Simulation summary

Within LDA+U, a Hg substitutional on Cu in AgCu2PS4 (No. 121) (1 in 8) is found to have a calculated largest E_g near the Fermi energy of 0.974 eV and a calculated ε(lowest unoccupied) − ε(highest occupied) of 0.000 eV. Within PBE0, SnSi2N4 (No. 9) is found to have a calculated largest E_g near the Fermi energy of 4.444 eV and a calculated ε(lowest unoccupied) − ε(highest occupied) of 4.444 eV. In the lab, La2SiO5 (P21/c) shows an optical gap of 4.94 eV (undoped, indirect-allowed Tauc plot, diffuse reflectance). Within r²SCAN0, a Ba substitutional on La (7-fold site) in monoclinic La2SiO5 (1 in 8) is found to have a calculated largest E_g near the Fermi energy of 3.845 eV, a calculated ε(lowest unoccupied) − ε(highest occupied) of 3.176 eV, a total magnetic moment per cell of 1 Bohr magnetons and a max. atomic spin moment m_s of 0.704 Bohr magnetons. An Al substitutional on Mg in Mg6SiO8 (No. 225) (1 in 12) was studied in r2SCAN, where its calculated largest E_g near the Fermi energy equals 5.465 eV and its calculated ε(lowest unoccupied) − ε(highest occupied) equals 0.000 eV. In experiments on CuGa0.5Cr0.5O2 (alloy, rhombohedral delafossite, R-3m), the optical gap is 3.2 eV (film, 10 K, UV-Vis transmittance). Cd substituting for Cu in Cu2CrGaO4 (C2/m) (1 in 8) was studied in HSE06, where its calculated largest E_g near the Fermi energy equals 1.501 eV, its calculated ε(lowest unoccupied) − ε(highest occupied) equals 0.532 eV, its total magnetic moment per cell equals 1 Bohr magnetons and its max. atomic spin moment m_s equals 2.614 Bohr magnetons. Ba4Te2PS7 (No. 1) (close pair) was studied in B1WC, where its calculated largest E_g near the Fermi energy equals 1.806 eV and its calculated ε(lowest unoccupied) − ε(highest occupied) equals 1.806 eV. An Y substitutional on Bi in rhombohedral BiAlO3 (25% Y) was studied in PBEsol, where its calculated largest E_g near the Fermi energy equals 3.148 eV and its calculated ε(lowest unoccupied) − ε(highest occupied) equals 3.148 eV. A neutral interstitial Cu atom in HfZrO4 (No. 109) (24-atom cell) was studied in DSH, where its calculated largest E_g near the Fermi energy equals 4.220 eV, its calculated ε(lowest unoccupied) − ε(highest occupied) equals 1.506 eV, its total magnetic moment per cell equals 1 Bohr magnetons and its max. atomic spin moment m_s equals 0.139 Bohr magnetons. In experiments on CdSiP2 (I-42d), the band gap is 2.3 eV (chalcopyrite). CdSiP2 (No. 122) was studied in HSE12, where its calculated largest E_g near the Fermi energy equals 2.239 eV and its calculated ε(lowest unoccupied) − ε(highest occupied) equals 2.239 eV. Within HSE06, Ga5AlAs2Sb4 (No. 8) is found to have a calculated largest E_g near the Fermi energy of 0.453 eV and a calculated ε(lowest unoccupied) − ε(highest occupied) of 0.453 eV. Within PBEsol+D3(BJ), LiAlSi2O6 (No. 21) is found to have a calculated largest E_g near the Fermi energy of 4.997 eV and a calculated ε(lowest unoccupied) − ε(highest occupied) of 4.997 eV. Within rVV10, PbCdSeTe (No. 1) is found to have a calculated largest E_g near the Fermi energy of 0.294 eV and a calculated ε(lowest unoccupied) − ε(highest occupied) of 0.294 eV. Co substituting for Rh in Mg2RhBiO6 (R3) (1 in 4) was studied in HSE06 (remark: doubtful), where its calculated largest E_g near the Fermi energy equals 1.215 eV. A Se substitutional on S in MgAg2SnS4 (No. 111) (1 in 16) was studied in HISS, where its calculated largest E_g near the Fermi energy equals 2.137 eV and its calculated ε(lowest unoccupied) − ε(highest occupied) equals 2.137 eV. SrAc2S2H4 (No. 139) was studied in HSE06, where its calculated largest E_g near the Fermi energy equals 2.243 eV and its calculated ε(lowest unoccupied) − ε(highest occupied) equals 2.243 eV. Within HLE16, FrK2As (No. 225) is found to have a calculated largest E_g near the Fermi energy of 1.278 eV and a calculated ε(lowest unoccupied) − ε(highest occupied) of 1.278 eV. Cs2FeNiC6N6 (No. 225) was studied in HSE06, where its calculated largest E_g near the Fermi energy equals 5.234 eV, its calculated ε(lowest unoccupied) − ε(highest occupied) equals 5.234 eV and its max. atomic spin moment m_s equals 1.728 Bohr magnetons. Experiment gives undoped AgCd2GaSe4 (phase not stated) a band gap of 1.7 eV (293 K, approximate value). Within HSE06, a neutral Ag monovacancy in AgCd2GaSe4 (No. 8) (32-atom cell) (remark: doubtful: the run may have ended in a false, metastable or unconverged electronic or spin state) is found to have a calculated largest E_g near the Fermi energy of 0.805 eV and a calculated ε(lowest unoccupied) − ε(highest occupied) of 0.000 eV. Experiment gives undoped AgAlSe2 (chalcopyrite, I-42d) a band gap of 2.55 eV. Within HSE06, a Cd substitutional on Ag in chalcopyrite AgAlSe2 (No. 122) (1 in 10) is found to have a calculated largest E_g near the Fermi energy of 2.075 eV and a calculated ε(lowest unoccupied) − ε(highest occupied) of 0.000 eV. Within HISS, a sheet of W4MoS6Te4 is found to have a calculated largest E_g near the Fermi energy of 1.924 eV and a calculated ε(lowest unoccupied) − ε(highest occupied) of 1.924 eV. In the lab, Ni2SiO4 (Pnma) shows an ordered moment of 2.08 μB (for Ni, the larger of two sites' moments, at 2 K, by neutron diffraction, on a powder). Ni2SiO4 (Fd-3m) was studied in DD-r²SCANH, where its calculated largest E_g near the Fermi energy equals 4.854 eV, its calculated ε(lowest unoccupied) − ε(highest occupied) equals 4.854 eV and its max. atomic spin moment m_s equals 1.725 Bohr magnetons. A Ni substitutional on Ag (site 4 of 4) in Ag4CdGe2S7 (No. 9) (1 in 8) was studied in DD-RSH-CAM, where its calculated largest E_g near the Fermi energy equals 1.976 eV, its calculated ε(lowest unoccupied) − ε(highest occupied) equals 1.976 eV, its total magnetic moment per cell equals 1 Bohr magnetons and its max. atomic spin moment m_s equals 1.002 Bohr magnetons. MgCdSe2 (No. 156) was studied in HSE06, where its calculated largest E_g near the Fermi energy equals 2.090 eV and its calculated ε(lowest unoccupied) − ε(highest occupied) equals 2.090 eV. In experiments on GaSe (P63mc), the band gap is 2.3 eV (film, 3 layers, 77 K, scanning tunnelling spectroscopy). A Cd substitutional on Ga (site 2 of 4) in 4H-GaSe (12.5% Cd) was studied in HSE06+D3(BJ) (remark: doubtful: the moment doesn't fit the electron count, so bands are partly filled on this k-mesh), where its calculated largest E_g near the Fermi energy equals 1.077 eV, its calculated ε(lowest unoccupied) − ε(highest occupied) equals 0.000 eV, its total magnetic moment per cell equals 0.625 Bohr magnetons and its max. atomic spin moment m_s equals 0.247 Bohr magnetons. Experimentally, Zr3N4 (cubic Th3P4 type, I-43d) has a band gap of 1.6 eV (direct; spectroscopy combined with theory, soft X-ray spectroscopy). Zr3N4 (No. 166) was studied in LDA, where its calculated largest E_g near the Fermi energy equals 1.027 eV and its calculated ε(lowest unoccupied) − ε(highest occupied) equals 1.027 eV. O substituting for H in Cs2LiMnH6 (P-3m1) (16.7% O) was studied in HSE06, where its calculated largest E_g near the Fermi energy equals 3.226 eV, its calculated ε(lowest unoccupied) − ε(highest occupied) equals 3.226 eV, its total magnetic moment per cell equals 3 Bohr magnetons and its max. atomic spin moment m_s equals 2.315 Bohr magnetons. Within HSE06, a P substitutional on Sb in YCd2SbO6 (No. 146) (1 in 4) is found to have a calculated largest E_g near the Fermi energy of 3.346 eV and a calculated ε(lowest unoccupied) − ε(highest occupied) of 3.346 eV. Within PBEsol, LiBa2AlS4 (No. 11) is found to have a calculated largest E_g near the Fermi energy of 2.057 eV and a calculated ε(lowest unoccupied) − ε(highest occupied) of 2.057 eV. Within r2SCAN, Mg2Y3CrS8 (No. 166) is found to have a calculated largest E_g near the Fermi energy of 1.456 eV and a calculated ε(lowest unoccupied) − ε(highest occupied) of 1.456 eV. Within DD-r²SCANH, an Au substitutional on In (site 1 of 2) in monoclinic InVO4 (No. 12) (1 in 4) is found to have a calculated largest E_g near the Fermi energy of 3.382 eV, a calculated ε(lowest unoccupied) − ε(highest occupied) of 3.382 eV, a total magnetic moment per cell of 2 Bohr magnetons and a max. atomic spin moment m_s of 1.038 Bohr magnetons. Al2TaNbO8 (Cm) was studied in HSE06, where its calculated largest E_g near the Fermi energy equals 5.327 eV and its calculated ε(lowest unoccupied) − ε(highest occupied) equals 5.327 eV. When undoped BeO (P63mc) is measured, the band gap is 10.6 eV. Within DD-r²SCANH, a Se substitutional on Be in wurtzite BeO (No. 186) (1 in 36) (remark: doubtful) is found to have a calculated largest E_g near the Fermi energy of 5.028 eV.